Task: estimate the r²SCAN result for AlCoF5 (#71).
Answer: softest optical mode frequency at q = 0 (negative if unstable) 25.76 cm⁻¹

Task: estimate the rVV10 result for triclinic Au<sub>2</sub>P<sub>2</sub>TeSe<sub>3</sub> (P1).
Answer: formation energy from the elements 0.02 eV/atom

Task: estimate the MACE-MPA-0 (machine-learned potential) result for rhombohedral ZnSiN<sub>2</sub> (zinc silicon nitride) (R3m).
Answer: elastic stiffness coefficient c<sub>44</sub> 68.50 GPa, VRH Poisson's ratio 0.274, speed of sound (longitudinal, polycrystalline) 7.747 km/s, polycrystalline transverse sound velocity 4.322 km/s and θ<sub>D</sub> from elastic constants 647.0 K

Q: What does PET-MAD-S 1.6 (machine-learned potential) give for cubic BaSrWAlO<sub>6</sub> (F-43m)?
A: The polycrystalline transverse sound velocity is 3.768 km/s and the θ<sub>D</sub> from elastic constants is 544.3 K.

Q: What does HSE give for tetragonal Sc<sub>6</sub>AlSn (P4/mmm)?
A: The N(E) within ~0.2 eV of E<sub>F</sub> is 1.326 states/eV per atom.

Task: estimate the LDA result for tetragonal Co<sub>2</sub>B (dicobalt boride) (I4/mcm) ((001) in-plane biaxial strain of +1.6%).
Answer: N(E) within ~0.2 eV of E<sub>F</sub> 1.177 states/eV per atom, spin polarization near the Fermi level -50.22 % and largest on-site spin moment 0.879 Bohr magnetons
As measured, unstrained Co2B (tetragonal I4/mcm) has an ordered moment of 0.76 μB (for Co, magnetization).

Task: estimate the r²SCAN result for orthorhombic Ta<sub>5</sub>Sn (Cmmm).
Answer: formation energy from the elements -0.04 eV/atom

Task: estimate the SevenNet-0 (machine-learned potential) result for trigonal Zr<sub>4</sub>TiVN<sub>6</sub> (P3m1).
Answer: cell volume per atom 11.3 A^3/atom

Task: estimate the rev-vdW-DF2 result for rhombohedral Sc<sub>2</sub>TeSe (R-3m).
Answer: N(E) within ~0.2 eV of E<sub>F</sub> 0.588 states/eV per atom and average v<sub>F</sub> 3.142 10⁵ m/s

Q: What does PET-OMat-S (machine-learned potential) give for Mg2STe (R3m)?
A: The cell volume per atom is 28.4 A^3/atom.

Task: estimate the r²SCAN result for hexagonal LaPd<sub>3</sub>Au<sub>2</sub> (P6/mmm) (keeping the SrPd<sub>3</sub>Au<sub>2</sub> lattice).
Answer: mean NN distance 2.819 Å and avg. NN distance at the La site (18 neighbors) 3.430 Å

Task: estimate the r²SCAN result for hexagonal NaLuO<sub>2</sub> (P6<sub>3</sub>/mmc).
Answer: lattice thermal conductivity (κ<sub>xx</sub> + κ<sub>yy</sub> + κ<sub>zz</sub>)/3 at 300 K 8.741 W/(m·K), κ<sub>L</sub> (⊥ c, 300 K) 10.78 W/(m·K), c-axis lattice thermal conductivity at 300 K 4.670 W/(m·K) and directionally averaged lattice thermal conductivity at 300 K without isotope scattering 8.744 W/(m·K)

Task: estimate the r2SCAN+rVV10 result for AlNi2In (P63/mmc).
Answer: cell volume per atom 14.0 A^3/atom

Q: What does GGA-PBEsol give for MgAu2S4 (I41/a) (remark: doubtful)?
A: The static k value is 23.6.

Q: What does HSE give for tetragonal TaWPd<sub>2</sub> (P4mm) (remark: without LO-TO splitting)?
A: The highest phonon wavenumber at q = 0 (without LO–TO splitting) is 192 cm⁻¹.

Task: estimate the GGA-PBEsol result for cubic Fr<sub>2</sub>NaGaF<sub>6</sub> (Fm-3m) (keeping the Fr<sub>2</sub>NaInF<sub>6</sub> lattice).
Answer: calculated E<sub>g</sub>^dir 5.449 eV